Cu2ZnGeTe4 (#121), (110) biaxial strain, ε = +1%
functional: vdW-DF-cx
volume: 27.6 Å³/atom

TiCo (P4/mmm), on the lattice of TiIr
functional: r²SCAN
net moment: 0.41 μB/atom

CuHg2AlSe4 (#8), -1% uniaxial strain parallel to [001]
functional: r²SCAN
lattice constant a: 15.43 Å
lattice constant b: 4.128 Å
lattice constant c: 7.071 Å
density: 6.630 g/cm³
mean distance to the nearest neighbour: 2.458 Å
shortest distance from Cu to its first shell of neighbours: 2.391 Å

K2In2S3Te (#5)
functional: HSE06
shortest distance from Te to its first shell of neighbours: 2.796 Å
longest distance from Te to its first shell of neighbours: 2.796 Å

RbAlF4 (P4/mbm)
functional: PET-OMat-S+D3(BJ) (machine-learned potential)
volume: 14.1 Å³/atom
experiment: volume 13.74 Å³/atom (diffraction)

BeHg2SeTe2 (Imm2)
functional: SevenNet-0+D3(BJ) (machine-learned potential)
remark: doubtful: it relaxed to a cell whose proportions differ from the given one's by over 8%
energy of formation: -0.21 eV/atom

monoclinic magnesium tungsten oxide, +1% (001) biaxial strain, out-of-plane dimension fixed
functional: r²SCAN
remark: doubtful
hole mass (harmonic mean over directions): 2.533 m_e

C5H5NO3S (#14), under 3 GPa pressure
functional: HSE06+D3
lattice constant a: 5.008 Å
lattice constant b: 14.65 Å
lattice constant c: 7.620 Å
density: 2.031 g/cm³
mean distance to the nearest neighbour: 1.189 Å
shortest distance from O to its first shell of neighbours: 1.436 Å
experiment: C5H5NO3S (P21/c): a = 5.428 Å (single crystal, 298 K, single-crystal X-ray diffraction, on the paper's own axes)

GeSeTe, 2D sheet, biaxial in-plane strain ε = -1%
functional: vdW-DF-cx
lowest optical phonon at the zone centre (negative if imaginary): 83.51 cm⁻¹

niobium disulphide (#166)
functional: rVV10
volume: 20.4 Å³/atom

AlB4Sb5 (#44)
functional: PBEsol
volume: 19.9 Å³/atom

Co4Sn (#166)
functional: PBEsol
density: 9.131 g/cm³
mean distance to the nearest neighbour: 2.460 Å
lattice constant a: 2.760 Å
mean distance from the Co site to its first shell of neighbours: 2.576 Å

ZrIr7 (#225), +1% uniaxial strain parallel to [110]
functional: rMS-RPBEl
density of states within about 0.2 eV of the Fermi level: 0.739 states/eV per atom

NiAg3Cu4 (#25)
functional: r²SCAN
calculated band gap: 0.00 eV

Sc3Au2Zn (#123)
functional: r²SCAN
volume: 19.1 Å³/atom

Sn3Ge3SeS3Te2 (#1), P1 ordering, 38% unlike pairs
functional: HSE06
remark: doubtful: it includes the strain energy of another functional's geometry
energy relative to the Cm order: 0.992 meV/atom

FeCoPtNi (#10)
functional: r²SCAN
remark: doubtful: it includes the strain energy of another functional's geometry
energy of formation: -0.13 eV/atom

SrAg2GeSi (#107)
functional: PET-OMat-S (machine-learned potential)
elastic constant C44: 41.69 GPa
Poisson's ratio (Hill average): 0.264
longitudinal speed of sound in a polycrystal: 4.172 km/s
transverse speed of sound in a polycrystal: 2.362 km/s
elastic Debye temperature: 282.3 K

La2PbI2 (#166), (001) biaxial strain, ε = -1%
functional: r2SCAN+rVV10
volume: 40.1 Å³/atom

CdAlPS (#160)
functional: r²SCAN
energy of formation: -0.78 eV/atom

Y6Ga2O (Fm-3m)
functional: PBEsol
volume: 22.9 Å³/atom

lead metavanadate (#162)
functional: r²SCAN
hole mass (harmonic mean over directions): 0.596 m_e

corundum-type indium(III) oxide, under +0.75% shear between [0001] and [1-100]
functional: r2SCAN0
calculated smallest direct gap: 3.878 eV
experiment: unstrained In2O3 (bixbyite, Ia-3): band gap 2.93 eV

Sr2HfZrSb4 (P2/m)
functional: PET-MAD-S 1.6 (machine-learned potential)
bulk modulus: 53 GPa